Computed values

crystal & symmetry & case & method & remark & result & observed \\
\hline
LiTcGe4 & I4/mcm & spin polarisation off & r²SCAN & - & density 6.58 g/cm3; atomisation energy per atom 3.98 eV/atom; D(EF) 0.43 per eV per atom & - \\
TaWB2 & Pmmn & - & PBE & - & atomic volume 11 Å^3/atom & - \\
CsInO2 & C2/c & - & r²SCAN & - & atomic volume 25 Å^3/atom & - \\
Na2Mn(SO4)F2 & P21/m & - & r²SCAN & - & net magnetization 0.0 μB/atom & - \\
CuNi2S4 & Fd-3m & - & r²SCAN & - & density 4.72 g/cm3; formation energy with respect to competing phases -12 meV per atom; atomisation energy per atom 4.01 eV/atom; D(EF) 0.41 per eV per atom & density = 4.76 g/cm³ (fletcherite) \\
PbBiCuFe2Se6 & Cm & - & r²SCAN linear response, Monte Carlo & - & T_N (linear response) 607 K & - \\
CaAl2O(BO3)2 & R32 & - & HSE06 & - & atomic volume 13 Å^3/atom & - \\
Li2SiS3 & Cmmm & - & a learned potential, which relaxed it where DFT didn't & - & MLIP-optimized volume 21.34 Å^3/atom; formation energy (MLIP relaxation, no DFT) -1.135 eV/atom; energy relative to competing phases after MLIP-only relaxation 114 meV per atom & - \\
Si4P3H7 & P31m & - & r²SCAN & - & net magnetization 0.0 μB/atom & - \\
NbMnSb & F-43m & - & PBE & - & site magnetic moment (max.) 1.39 μ_B; spontaneous magnetization 0.21 T; magnitude of the spin polarisation P at the Fermi energy 100 %; magnetic energy difference ΔE = E_other − EFM (lowest-energy other order) 86 meV per magnetic atom & - \\
CaEu2(PO4)2 & R-3m & - & r²SCAN & the magnetic order is undecided & site magnetic moment (max.) 6.71 μ_B; spontaneous magnetization 1.02 T; magnetic energy difference ΔE = E_other − EFM (lowest-energy other order) 0.0 meV per magnetic atom & - \\
Nb3Fe & Pm-3n & - & PBE & - & net magnetization 0.0 μB/atom & - \\
NdCdAsO & P4/nmm & - & PBE & 4f moments left out & net magnetization 0.0 μB/atom & - \\
Ba2Cu3O4Br2 & I4/mmm & - & r²SCAN+rVV10 & - & atomic volume 20 Å^3/atom & volume = 20.31 Å³/atom (diffraction) \\
AlPO4·2H2O & P21/c & - & r²SCAN+rVV10 & - & net magnetization 0.0 μB/atom & - \\
Ti2Nb4Al4C9 & R-3m & - & r²SCAN & - & density 5.42 g/cm3; formation energy with respect to competing phases 52 meV per atom; atomisation energy per atom 6.73 eV/atom; D(EF) 0.25 per eV per atom & - \\
Mn3F8 & P-1 & - & PBE & - & atomic volume 14 Å^3/atom & - \\
Mn5NiGa3 & C2/m & - & r²SCAN & - & formation enthalpy -0.2 eV/atom & - \\
MgMnGe & P4/nmm & - & PBE & - & compression modulus 85 GPa & - \\
RbCu2O3 & I41/amd & - & r²SCAN & - & density 5.00 g/cm3; atomisation energy per atom 3.80 eV/atom; D(EF) 0.207 per eV per atom & - \\
TmAuAl4Ge2 & R-3m & - & r²SCAN & - & atomic volume 19 Å^3/atom & - \\
KLaThTe4 & I212121 & - & r²SCAN+rVV10 & - & net magnetization 0.0 μB/atom & - \\
Ba3Lu2Hf3O12 & P21/m & spin polarisation off & HSE06 & - & formation enthalpy -3.4 eV/atom & - \\
Sc2Ni2Sn & P4/mbm & - & PBE & - & compression modulus 103 GPa & - \\
NaPtGe & P213 & - & r²SCAN & - & computed energy band gap 0.0 eV & - \\
PbO & P4/nmm & - & PBE & - & formation enthalpy -1.1 eV/atom & formation enthalpy = -219.4 kJ/mol (298 K, Kubaschewski thermochemical tables) \\
AgCSO3F3 & R3 & - & r²SCAN & - & density 2.90 g/cm3; formation energy with respect to competing phases 164 meV per atom; atomisation energy per atom 4.02 eV/atom & - \\
FeNiPt & Imm2 & - & r²SCAN & - & site magnetic moment (max.) 3.24 μ_B; spontaneous magnetization 1.26 T; magnitude of the spin polarisation P at the Fermi energy 44 %; magnetic energy difference ΔE = E_other − EFM (lowest-energy other order) 57 meV per magnetic atom & - \\
HfNbF6 & Fm-3m & - & r²SCAN & - & atomic volume 19 Å^3/atom & - \\
Sc3CNCl2 & R3m & - & r²SCAN+rVV10 & - & compression modulus 64 GPa & - \\
RbPF6 & R-3 & - & r²SCAN+rVV10 & - & formation enthalpy -3.1 eV/atom & - \\
NaSi2N3 & Cmc21 & - & r²SCAN & - & density 3.18 g/cm3; formation energy with respect to competing phases -132 meV per atom; atomisation energy per atom 5.35 eV/atom & - \\